Computed values

orthorhombic GeS in Pnma, No. 62 / DFT-LDA / mean atomic volume 18.9 Å^3/atom; vs lab value: volume = 20.48 Å³/atom (diffraction)
Ti2HfN3 in P21/m, No. 11 / r²SCAN+SOC / enthalpy of formation -1.91 eV atom⁻¹
wurtzite LiF in P63mc, No. 186 / CHGNet 0.3.0 (machine-learned potential) / mean atomic volume 10.6 Å^3/atom; vs lab value: LiF (Fm-3m): volume = 8.17 Å³/atom (diffraction)
Bi2HfMg in R-3m, No. 166 / DFT-LDA / a 4.093 Å / unit cell dimension c 21.42 Å / theoretical density 9.948 g/cm³ / average nearest-neighbor distance ⟨dNN⟩ 2.954 Å
PtRuMn6N2 in P4/mmm, No. 123 / SevenNet-0 (machine-learned potential) / enthalpy of formation -0.23 eV atom⁻¹
CoScRbF6 in Imma, No. 74 / r²SCAN / magnetization M 0.00 μB per atom
BiNaSe2 in R-3m, No. 166 / PW91 / theoretical direct band gap 1.276 eV
MoHfTi2Si4 in Pmm2, No. 25, at p = 2 GPa / GGA-PBE / mean atomic volume 15.3 Å^3/atom
Sn in Pm-3m / PET-OMAD-S (machine-learned potential) / bulk modulus K 50 GPa; vs lab value: Sn (β, I41/amd): bulk modulus = 58.2 GPa (293 K)
GdB12 in Fm-3m, No. 225, -1% uniaxial deformation along [110] / GGA-PBEsol / electronic DOS in a window of about ±0.4 eV centered on the Fermi energy 0.087 states/eV per atom / spin polarization near EF -17.79 % / largest local magnetic moment (spin contribution) 6.714 μB / strain energy Es 1.265 meV atom⁻¹ / uniaxial stress (tension positive) -4.946 GPa
CaPbS2 in P4/mmm / GGA-PBE (remark: without LO-TO splitting) / highest-frequency Γ mode without LO–TO splitting 176 1/cm
1T-SnSe2 in P-3m1, No. 164, +3% uniaxial deformation along [1-100] / PBE+D3(BJ) / strain energy Es 5.987 meV atom⁻¹ / uniaxial stress (tension positive) 2.462 GPa
Zr3Hf3N4O6 in Cm, No. 8, [001]–[100] shear strain: +2.25% / r²SCAN / average nearest-neighbor distance ⟨dNN⟩ 2.078 Å / minimum first-shell distance around Hf 2.065 Å / maximum first-shell bond length around hafnium 2.297 Å
RbSn2PCl6 in P4/mmm / PET-OMat-S (machine-learned potential) / bulk modulus K 25 GPa
ordered Zr0.5Hf0.5O2 in P-4m2, No. 115, +2.4% uniaxial deformation along [110] / PET-OMat-S (machine-learned potential) / strain energy Es 8.024 meV atom⁻¹ / uniaxial stress (tension positive) 9.404 GPa
Ti2ZrSr3O9 in Cmmm, No. 65, (001) in-plane biaxial strain of -0.75% / DFT-LDA (remark: doubtful) / hole eff. mass (directional harmonic avg.) 1.198 m_0
NbCo3Li2O8 in R-3m, No. 166, -2% uniaxial deformation along [1-100] / GGA-PBE / a 5.759 Å / unit cell dimension c 14.09 Å / theoretical density 4.997 g/cm³ / average nearest-neighbor distance ⟨dNN⟩ 1.920 Å / minimum first-shell distance around Co 1.915 Å / maximum first-shell bond length around cobalt 1.953 Å
Sn2Si3C2Ge3 in R3m, No. 160 / SCAN / electronic DOS in a window of about ±0.2 eV centered on the Fermi energy 0.115 states/eV per atom
CdB2ZrO6 in R-3, No. 148, (0001) in-plane biaxial strain of +1% / GGA-PBE / a 4.995 Å / unit cell dimension c 15.76 Å / theoretical density 4.699 g/cm³ / average nearest-neighbor distance ⟨dNN⟩ 1.561 Å / minimum first-shell distance around O 1.389 Å / maximum first-shell bond length around oxygen 1.389 Å
AlGa3P2As2 in Amm2, No. 38 / MACE-MPA-0 (machine-learned potential) / enthalpy of formation -0.43 eV atom⁻¹
PbAlBa in P-6m2, No. 187 / vdW-DF2 (remark: without LO-TO splitting) / highest-frequency Γ mode without LO–TO splitting 222 1/cm
GeSb2S2Te2 in R3m / r²SCAN+rVV10 / lowest zone-center optical phonon frequency (negative if imaginary) 37.65 1/cm
Cs3NbAl2B3 in P-62m, on the lattice of Cs3NbAl2C3 / GGA-PBEsol / theoretical VBM–CBM gap 0.00 eV
NiCuAl4 in P4/mmm / GGA-PBE / theoretical density 4.021 g/cm³ / average nearest-neighbor distance ⟨dNN⟩ 2.477 Å / a 4.137 Å / unit cell dimension c 5.554 Å / Ni-site bond length averaged over the 8 nearest neighbours 2.470 Å